NdZrIr (space group Pnma, #62) by r2SCAN meta-GGA -> volume 23.5 Å³ per atom
Hf6C5N (space group C2/m, #12) by r2SCAN meta-GGA -> heat of formation -1.27 eV per atom
monoclinic KGdW2O8 by r2SCAN meta-GGA -> heat of formation -2.75 eV per atom
CuHgSI (space group Pna2_1, #33) by r2SCAN meta-GGA -> D_calc 6.62 g cm⁻³, energy relative to competing phases 18 meV per atom, atomisation energy per atom 2.43 eV per atom [measured: CuHgSI (orthorhombic, low-temperature): density 6.71 g/cm³]
Tb5Pd2Bi (space group I4/mcm), (001) surface by RPBE -> DFT-RPBE adsorption energy E_ads of H -0.71 eV
Ba2WO5 (space group P1) by HSE06 hybrid DFT -> volume 19.6 Å³ per atom
La5Bi3 (space group P6_3/mcm, #193) by r2SCAN meta-GGA -> bulk elastic modulus 52 GPa
Th2C (space group Fd-3m, #227), (100) facet by r2SCAN meta-GGA -> work function φ 2.93 eV
ZnGa3 (space group Pm-3m), (111) surface by RPBE (remark: relaxed again to a volume 11% larger than its try's) -> DFT-RPBE adsorption energy E_ads of N 1.10 eV
Ti6SnBi (space group Amm2, #38) by r2SCAN meta-GGA -> D_calc 6.88 g cm⁻³, energy relative to competing phases 22 meV per atom, atomisation energy per atom 4.45 eV per atom, DOS(EF) 0.51 per eV per atom
CaMg4Au2 (space group P4_2/mnm, #136), (111) facet by r2SCAN meta-GGA -> work function φ 3.34 eV
WPd72Si23 (space group P1, #1) by r2SCAN meta-GGA -> volume 14.6 Å³ per atom
Fe7Ni5 (space group Cmmm) by r2SCAN meta-GGA -> elongation of the equilibrium morphology 1.02, flatness of the equilibrium crystal shape 1.02, proportion of the equilibrium particle surface occupied by the dominant facet type 23 %, Wulff-averaged surface energy 2.37 J/m^2, formation energy at a particle size of 5 nm 0.176 eV per atom, Wulff shape sphericity Ψ 0.95
BiOS (space group Cmce, #64), (100) facet by r2SCAN+rVV10 -> surface energy 0.59 J/m^2
zinc-blende CdTe, (110) facet by r2SCAN+rVV10 -> ionisation potential from a semi-local functional 5.53 eV, electron affinity at the semilocal level 4.41 eV [measured: ionisation energy 5.78 eV ((110) face, photothreshold); CdTe (cubic, F-43m): electron affinity 4.28 eV]
Sr2HgS3 (space group Fdd2, #43) by r2SCAN meta-GGA -> volume 26.0 Å³ per atom
MnRuGe (space group P-62m, #189) by r2SCAN meta-GGA -> volume 14.4 Å³ per atom
PbGeS2 (space group P2_1/c, #14) by HSE06 hybrid DFT -> computed lowest direct bandgap 2.03 eV, computed band gap with SOC 1.55 eV
CdSbO2F (space group P2_1/m, #11) by r2SCAN+rVV10 -> D_calc 6.21 g cm⁻³, energy relative to competing phases 8 meV per atom, atomisation energy per atom 3.87 eV per atom
Li3TaO4 (space group P2/c) by r2SCAN+rVV10 -> bulk elastic modulus 105 GPa
MgB4 (space group Pnma, #62), (101) facet by r2SCAN+rVV10 -> surface energy 2.29 J/m^2
BaMgO2 (space group R-3m, #166) by r2SCAN meta-GGA -> volume 14.7 Å³ per atom
manganochromite (MnCr2O4), neutral point defect V_{Mn}, under manganese-rich conditions by r2SCAN+U -> energy of formation 5.38 eV
LuGaO3 (space group P6_3cm, #185) by a fit to the RPA's screening (on r2SCAN's bands) -> inverse screening radius 1.46 Å⁻¹
RbPrTe4 (space group P4/nbm, #125) by r2SCANh -> volume 37.6 Å³ per atom [measured: volume 36.39 Å³/atom (diffraction)]
Ca7MnZr8(BO3)16 (space group R-3, #148) by r2SCAN meta-GGA -> D_calc 3.71 g cm⁻³, energy relative to competing phases 13 meV per atom, atomisation energy per atom 6.85 eV per atom
La3SiO2N3 (space group Fmm2, #42), (113) facet by r2SCAN meta-GGA -> surface energy 1.34 J/m^2
Ga3AlN4 (space group Pm) by QSGW with the vertex -> fundamental gap from vertex-corrected quasiparticle self-consistent GW 4.46 eV, minimum direct band gap from QSGW with vertex corrections 4.46 eV [measured: Al0.25Ga0.75N (alloy): optical gap 4.2 eV (film, nanostructure, 10 K, approximate absorption edge, waveguide layer in GaN quantum dot heterostructure, photoluminescence excitation); Ga3AlN4 (alloy, P63mc): band gap 3.95 eV (film, 106 nm, 300 K, spectroscopic ellipsometry)]
MnAsSe4 (space group C2/m, #12) by r2SCAN+rVV10 -> heat of formation -0.35 eV per atom
Mg8Hg16Cd7ZnS32 (space group I-42m), (102) surface by r2SCAN meta-GGA -> surface energy 0.49 J/m^2
Ba2TmGaSe5 (space group Cmc2_1, #36) by r2SCAN+rVV10 (remark: 4f levels left out) -> computed VBM–CBM gap 1.44 eV
Hg3CdTe4 (space group P-43m, #215), point defect Si_{i} by r2SCAN+rVV10 -> binding energy of a single interstitial Si atom -2.45 eV, excess volume of the cell with one added Si atom over the pristine cell 31.8 Å³, ΔM_tot of the cell on adding one Si atom 0.00 Bohr magnetons